First-principles data

trigonal Sr₂CN₂F₂ (space group P3̄m1) by r2SCAN+D4 → volume 16.7 Å³/atom
orthorhombic PtRh₇ (space group Immm) by r²SCAN → volume 13.9 Å³/atom
orthorhombic CuPt₂Mo (space group Cmmm) by GGA-PBEsol → volume 14.1 Å³/atom
orthorhombic Ni₁₀Si₂SeS₃ (space group Amm2) by rev-vdW-DF2 → volume 13.4 Å³/atom
orthorhombic SnGaAg₂Sr (space group Imm2) by PET-OMAD-S (machine-learned potential) → volume 22.7 Å³/atom
FeIr2Al4 (space group P4/mmm) by PET-OMat-S (machine-learned potential) → volume 14.5 Å³/atom
tetragonal CdZr (space group P4/nmm) by PET-OMAD-S (machine-learned potential) → volume 21.0 Å³/atom
cubic barium monoxide (space group F4̄3m) by r²SCAN → volume 26.0 Å³/atom
monoclinic In₄AlAs₂Sb₃ (space group Cm) by GGA-PBEsol → volume 30.8 Å³/atom
HfPtGe (space group Pnma) by GGA-PBEsol → volume 16.6 Å³/atom
IrIn2BiO8 (space group Cmmm) by HSE (remark: not the ground state) → volume 12.5 Å³/atom
tetragonal K₂TeI₄ (space group I4/mmm) by GGA-PBEsol → volume 43.0 Å³/atom
monoclinic Y₆C₂PS₃ (space group C2/m) by r²SCAN → volume 20.1 Å³/atom
orthorhombic Mo₅TiTa₂ (space group Fmmm) by GGA-PBEsol → volume 15.8 Å³/atom
tetragonal NbCaGe (space group I4/mmm) by PET-MAD-S 1.6 (machine-learned potential) → volume 22.0 Å³/atom
orthorhombic ZnAg₂GeSe₃Te (space group Amm2) by r²SCAN → volume 26.4 Å³/atom
YAl2 (space group I41/amd) by mBEEF → volume 20.2 Å³/atom
orthorhombic zinc metasilicate (space group Pnma) by GGA-PBEsol → volume 8.3 Å³/atom; vs experiment: ZnSiO3 (C2/c): volume 11.05 Å³/atom (diffraction)
Cu3Au-type SnPd₃ by GGA-PBEsol → volume 15.7 Å³/atom; vs experiment: volume 15.71 Å³/atom (diffraction)
rhombohedral TiSn₃Te₈ (space group R3̄m) by r2SCAN+D3(BJ) → volume 31.1 Å³/atom
orthorhombic CdBeSe₂ (space group Pmc2₁) by r2SCAN+D3(BJ) → volume 22.0 Å³/atom
tetragonal W₂NbTa (space group P4mm) by PET-OMat-S (machine-learned potential) → volume 17.1 Å³/atom
triclinic vanadia (space group P1̄) by r²SCAN → volume 12.6 Å³/atom; vs experiment: V2O5 (Pmmn): volume 12.91 Å³/atom (diffraction)
rhombohedral Ga₃InBP₅ (space group R3m) by r²SCAN → volume 19.6 Å³/atom